Compound, Space group, Case, Theory, Remark, Volume [Å3/atom], experimental value
YVCo3Si, P6/mmm, -, GGA-PBE, -, 14, -
ordered Ta₁.₅Nb₁.₅Si₂, No. 38, -, r²SCAN, -, 16, -
CuAu, No. 38, -, LDA, -, 15, CuAu (P4/mmm): volume 14.39 Å³/atom (diffraction)
ZnMg₂O₃, No. 12, -0.75% biaxial strain parallel to (001), MACE-MPA-0 (machine-learned potential), -, 10, -
W2MoSi6, Fmmm, -, MACE-MPA-0 (machine-learned potential), -, 14, -
HfSSe, No. 6, -1.5% biaxial strain parallel to (001), MACE-MPA-0+D3(BJ) (machine-learned potential), -, 22, -
SnCs₂SiO₄, No. 164, -, GGA-PBEsol, -, 16, -
ordered In₀.₅Al₁.₅O₃, No. 148, -, MACE-MPA-0+D3(BJ) (machine-learned potential), -, 11, -
ordered Hg₀.₈Zn₀.₂S, No. 160, -2.4% biaxial strain parallel to (10-10), PBE+D3, -, 24, -
Sn₆Cu₅Au, No. 164, +0.75% uniaxial strain parallel to [0001], r²SCAN, -, 19, -
ReMoS2Se2, P3m1, -, PBE+D3(BJ), -, 18, -
Cr₂Ti₂ZrN₅, No. 160, -, GGA-PBE, -, 10, -
Al₂AgTi, No. 123, P = 1.5 GPa, LDA, -, 15, -
MgCdC12, P6/mmm, at 20 GPa, PET-MAD-S 1.6 (machine-learned potential), -, 9, -
Co₂Zr, No. 227, -, GGA-PBEsol, -, 13, volume 13.89 Å³/atom (diffraction)
CdPbS₂, No. 160, -, PET-MAD-S 1.6 (machine-learned potential), -, 30, -
TaWS4, P-6m2, +1% biaxial strain in the (0001) plane, PBE+D3(BJ), -, 18, -
vacancy-ordered double perovskite HfRb₂Cl₆, No. 225, -, GGA-PBE, -, 31, -
Mg2Zn3O5, Imm2, -, GGA-PBEsol, -, 12, -
cubic SnBaO₃, No. 221, -1.5% uniaxial strain parallel to [001], rigid-ion Morse (force field), -, 14, unstrained SnBaO3 (Pm-3m): volume 13.87 Å³/atom (diffraction)
In₃Ag, No. 123, -, r²SCAN, -, 23, -
Cd₂CaS₃, No. 65, -, SevenNet-l3i5 (machine-learned potential), -, 25, -
ordered Hf₀.₅Ti₀.₅O, No. 166, P = 5 GPa, GGA-PBEsol, -, 10, -
B2 RuAl, Pm-3m, -, GGA-PBEsol, -, 13, volume 13.39 Å³/atom (diffraction)
NaZnSn, P63/mmc, -, SevenNet-0 (machine-learned potential), doubtful: it relaxed to a cell whose proportions differ from the given one's by over 8%, 23, -
CaF2-type NiSi₂, -, -, PET-OMat-S (machine-learned potential), -, 13, volume 13.17 Å³/atom (diffraction)
rock-salt TiN, Fm-3m, -, revPBE, -, 10, volume 9.51 Å³/atom (diffraction)
CuAu-ordered Ga2SbAs, P-4m2, -1.6% biaxial strain in the (100) plane, PET-OMat-S (machine-learned potential), -, 26, -
In₃Cu, No. 166, -, GGA-PBEsol, -, 22, -
Al₂ScInN₄, No. 156, P = 6 GPa, PET-OMat-S (machine-learned potential), -, 12, -
Ti₂LiNaO₄, No. 12, +2% biaxial strain parallel to (001), MACE-MPA-0 (machine-learned potential), -, 11, -
Lu₂La₂N₃F₃, No. 6, +2% biaxial strain parallel to (001), GGA-PBEsol, -, 16, -